Computed values

hexagonal ScAuIn (P-62m, no. 189) | DFT-HSE06 | heat of formation: -0.74 eV per atom
tetragonal K$_4$Sn$_4$As$_2$BiSb (I4mm, no. 107) | DFT-r2SCAN | heat of formation: -0.26 eV per atom
C10H12P2O8S2 (P-1) | r²SCAN+D3(BJ) | heat of formation: -0.35 eV per atom
C18H16Se2 (P21/c) | PBEsol+D3 (remark: doubtful: it includes the strain energy of another functional's geometry) | heat of formation: -0.01 eV per atom
Ca3BeN2O (P4/mmm) | DFT-HSE06 | heat of formation: -1.54 eV per atom
rhombohedral Ta$_3$MoC$_4$ (R-3m, no. 166) | r²SCAN+SOC | heat of formation: -0.52 eV per atom
orthorhombic Cr$_3$Fe$_5$ (Cmmm, no. 65) | optPBE-vdW (remark: doubtful) | heat of formation: 0.09 eV per atom
rhombohedral Mg$_2$Cd$_3$S$_3$Te$_2$ (R3m, no. 160) | revTPSS (remark: doubtful: it includes the strain energy of another functional's geometry) | heat of formation: -0.73 eV per atom
tetragonal Ba$_2$Al$_7$Sn (P-4m2, no. 115) | DFT-r2SCAN | heat of formation: -0.28 eV per atom
tetragonal Mg$_2$Ir$_4$InGe$_3$ (P-4m2, no. 115) | mBEEF (remark: doubtful: it includes the strain energy of another functional's geometry) | heat of formation: -0.32 eV per atom
tetragonal GaAl$_4$As$_5$ (I-4m2, no. 119) | vdW-DF3-opt2 (remark: doubtful: it includes the strain energy of another functional's geometry) | heat of formation: -0.49 eV per atom
ZnV2O6 (C2) | DFT-r2SCAN (remark: doubtful: it includes the strain energy of another functional's geometry) | heat of formation: -2.35 eV per atom
orthorhombic Sr$_2$Mn$_4$SnSi$_3$ (Amm2, no. 38) | PET-OMat-S (machine-learned potential) | heat of formation: -0.26 eV per atom
tetragonal Y$_5$CSe$_4$ (I4/m, no. 87) | DFT-HSE06 (remark: doubtful: it includes the strain energy of another functional's geometry) | heat of formation: -1.75 eV per atom
orthorhombic BaMg$_5$Ga$_2$ (Immm, no. 71) | SevenNet-0 (machine-learned potential) | heat of formation: -0.21 eV per atom
P-Ti$_3$AlC | OFR2 | heat of formation: -0.67 eV per atom
tetragonal Cu$_2$SrSnSe$_4$ (I-42m, no. 121) | DFT-HSE06 (remark: doubtful: it includes the strain energy of another functional's geometry) | heat of formation: -0.81 eV per atom
tetragonal Hg$_4$Se$_2$STe (I-42m, no. 121) | DFT-r2SCAN (remark: doubtful) | heat of formation: -0.21 eV per atom
tetragonal AgCuAlInS$_4$ (I-4, no. 82) | DFT-PBEsol | heat of formation: -0.63 eV per atom
C16H8S3 (P212121) | r²SCAN+D3(BJ) | heat of formation: 0.02 eV per atom
tetragonal TiRhPtZn (I-4m2, no. 119) | DFT-r2SCAN (remark: doubtful: it includes the strain energy of another functional's geometry) | heat of formation: -0.82 eV per atom
orthorhombic HgMg$_2$ZnTe$_4$ (Pmm2, no. 25) | DFT-r2SCAN | heat of formation: -0.70 eV per atom
monoclinic AgBiTe (C2/c, no. 15) | AM05 (remark: doubtful: it includes the strain energy of another functional's geometry) | heat of formation: -0.01 eV per atom
Cr2Ni2C (R-3m) | DFT-r2SCAN | heat of formation: 0.23 eV per atom
tetragonal Ca$_2$PtNi$_3$P$_4$ (P-4m2, no. 115) | DFT-HSE06 | heat of formation: -0.84 eV per atom
tetragonal CoPdSi$_2$ (P4mm, no. 99) | DFT-HSE06 | heat of formation: -0.33 eV per atom
beta-nickel oxalate | MS-PBEl (remark: doubtful: it includes the strain energy of another functional's geometry) | heat of formation: -1.04 eV per atom; vs lab value: formation enthalpy = -857.1 kJ/mol, or -1.269 eV/atom (National Bureau of Standards tables' recommended value)
La2Pd3CuSi4 (P-4m2) | DFT-PBEsol | heat of formation: -0.88 eV per atom
Hf5VC6 (C2/m) | DFT-PBEsol | heat of formation: -0.88 eV per atom
tetragonal Sr$_2$Pd$_3$AgBi$_4$ (P-4m2, no. 115) | SevenNet-0 (machine-learned potential) | heat of formation: -0.55 eV per atom
hexagonal CsCdCO$_3$F (P-6m2, no. 187) | SevenNet-0+D3(BJ) (machine-learned potential) | heat of formation: -1.75 eV per atom
orthorhombic Mo$_2$TiCrN$_4$ (Imma, no. 74) | DFT-PBEsol | heat of formation: -0.79 eV per atom